{"compound": "rhombohedral perovskite KNbO₃", "system": "+2.4% biaxial strain in the (11-20) plane", "method": "DD-PBE0", "calculated band gap [eV]": 4.06}
{"compound": "BaSrZnF₆", "space_group": "Imm2, #44", "method": "r2SCAN", "calculated band gap [eV]": 5.57}
{"compound": "MgHf₃P₄", "space_group": "Pm3̄m, #221", "method": "PBEsol", "remark": "without LO-TO splitting", "maximum zone-center phonon frequency (no LO-TO splitting) [cm⁻¹]": 342}
{"compound": "LaNi₂", "space_group": "Fd3̄m, #227", "system": "on the lattice of LaRh2", "method": "r2SCAN+rVV10", "total magnetic moment per atom [Bohr magnetons per atom]": 0.00}
{"compound": "KTlTeSe₄", "space_group": "Cm, #8", "system": "+1.6% biaxial strain in the (001) plane", "method": "r2SCAN", "E_strain [meV per atom]": 1.827, "average in-plane normal stress (+ tensile, − compressive) [GPa]": 0.575}
{"compound": "ScRhCu2", "space_group": "I4/mmm", "method": "PBEsol+DMFT", "maximum long-time d-shell magnetic moment in the paramagnetic phase [μB]": 0.037, "max. instantaneous d moment [μB]": 1.117, "mass enhancement m*/m": 1.026}
{"compound": "Ni₂Si", "space_group": "Fm3̄m, #225", "system": "on the lattice of Ir2Si", "method": "HSEsol", "total magnetic moment per atom [Bohr magnetons per atom]": 0.00}
{"compound": "NbRuAs", "space_group": "F4̄3m, #216", "method": "HSE06", "remark": "without LO-TO splitting", "maximum zone-center phonon frequency (no LO-TO splitting) [cm⁻¹]": 256}
{"compound": "ordered MoS₀.₅SeTe₀.₅", "space_group": "R3m, #160", "method": "LDA", "remark": "doubtful: it includes the strain energy of another functional's geometry", "ΔE_f [eV atom⁻¹]": -0.67}
{"compound": "Ca₂LaNbO₆", "space_group": "R3, #146", "system": "+1% biaxial strain in the (0001) plane", "method": "PBEsol", "calculated band gap [eV]": 3.76}
{"compound": "Y2Sc2InN5", "space_group": "Immm", "method": "PET-OMat-S (machine-learned potential)", "G_VRH [GPa]": 110.8, "VRH Young's modulus [GPa]": 271.0, "Poisson's ratio (Voigt–Reuss–Hill average)": 0.223, "v_L (polycrystal) [km s⁻¹]": 7.380, "transverse wave speed c_T in a polycrystalline solid [km s⁻¹]": 4.406, "Debye temperature (elastic) [K]": 614.8}
{"compound": "CaZr2Ag2", "space_group": "I4/mmm", "method": "HSE06", "V/N [A^3/atom]": 24.3}
{"compound": "Hf₂ZnIn", "space_group": "P4/mmm, #123", "method": "PET-OMAD-S (machine-learned potential)", "maximum zone-centre phonon frequency ω_max of the modelled cell [cm⁻¹]": 196.5}
{"compound": "FeSi-type ReSi", "method": "HSE06", "V/N [A^3/atom]": 13.4, "lab value": "volume 13.61 Å³/atom (diffraction)"}
{"compound": "LaOH", "space_group": "R3̄m, #166", "method": "r2SCAN+D3(BJ)", "ΔE_f [eV atom⁻¹]": -2.44}
{"compound": "Ta₄V₂C₃", "space_group": "P3m1, #156", "method": "r2SCAN", "phonon-limited in-plane resistivity ρ_ab at 300 K [uOhm cm]": 25.09, "ρ_c (phonon-limited, 300 K) [uOhm cm]": 24.23, "electron-phonon coupling parameter": 0.204, "electron mean free path (EMFP) at 300 K [nm]": 12.21}
{"compound": "La3ZnIn2", "space_group": "P4/mmm", "system": "+2.25% biaxial strain in the (001) plane, other dimensions held", "method": "r2SCAN", "frequency of the lowest Γ-point optical mode (negative values denote imaginary frequencies) [cm⁻¹]": 55.11}
{"compound": "BaTiN₂", "space_group": "P4/nmm, #129", "system": "on the lattice of BaHfN2", "method": "HSE06", "calculated direct band gap [eV]": 2.057}
{"compound": "Sr₂MgN₆C₆O₆", "space_group": "R3̄, #148", "method": "r2SCAN", "hole effective mass (harmonic mean over directions) [m0]": 2.865}
{"compound": "Cr₂InB", "space_group": "P6₃/mmc, #194", "method": "r2SCAN", "frequency of the lowest Γ-point optical mode (negative values denote imaginary frequencies) [cm⁻¹]": 64.88}
{"compound": "Ni3Pd", "space_group": "I4/mmm", "method": "MACE-MPA-0 (machine-learned potential)", "V/N [A^3/atom]": 12.1}
{"compound": "Cu₂AuIn", "space_group": "P4/mmm, #123", "method": "PBEsol", "density ρ [g cm⁻³]": 12.12, "⟨d_NN⟩ [Å]": 2.721, "lattice parameter a [Å]": 4.099, "lattice parameter c [Å]": 3.581, "⟨d_NN⟩ (Cu site, 12-fold coordination) [Å]": 2.780}
{"compound": "Ni₃In₂Te₂", "space_group": "R3̄m, #166", "method": "LDA", "calculated band gap [eV]": 0.00}
{"compound": "ordered Mg₀.₅Zn₀.₅Se", "space_group": "Pna2₁, #33", "method": "r2SCAN+D3(BJ)", "m_e* [m0]": 0.18}